DFT results

Ge2BiSbTe5 (P1) by DFT-r2SCAN -> volume 33.3 Å³ per atom
Mo1 Pt2 (Immm, no. 71), (001) biaxial strain, ε = +1.2% by PET-OMAD-S (machine-learned potential) -> volume 15.1 Å³ per atom [expt.: unstrained Mo1 Pt2 (Immm): volume = 14.77 Å³/atom (diffraction)]
chalcopyrite MgSiP2 (I-42d), +3% biaxial strain in the (001) plane by PET-OMAD-S (machine-learned potential) -> energy relative to the unstrained cell 7.162 meV/atom, mean in-plane stress, positive in tension 1.740 GPa
B4 N3 P1 (P-43m, no. 215) by DFT-PBEsol -> lowest optical phonon at the zone centre (negative if imaginary) 476.1 cm⁻¹, mean electronic relative permittivity 6.168, long-wavelength refractive index (mean over directions) 2.484, birefringence (extraordinary less ordinary index) 0.000
Br4 K2 Pd1 (P4/mmm, no. 123), in the unit cell of K2PdCl4 by DFT-PBEsol (remark: without LO-TO splitting) -> highest zone-center phonon frequency 269 cm⁻¹
Ge2 Pb1 Si1 (P3m1, no. 156), (0001) biaxial strain, ε = +0.8% by DFT-PBE -> density of states within about 0.4 eV of the Fermi level 0.173 states/eV per atom, energy relative to the unstrained cell 1.010 meV/atom, mean in-plane stress, positive in tension 0.779 GPa
ordered In0.5Ga1.5NAs (Pm, no. 6), uniaxial strain ∥ [010]: +0.5% by WC -> density of states within about 0.2 eV of the Fermi level 0.123 states/eV per atom, energy relative to the unstrained cell 0.159 meV/atom, uniaxial stress, positive in tension 0.506 GPa
Ca1 Mn2 O6 Sn1 (Amm2, no. 38) by PBE+U -> lattice constant a 3.901 Å, lattice constant b 8.041 Å, lattice constant c 7.394 Å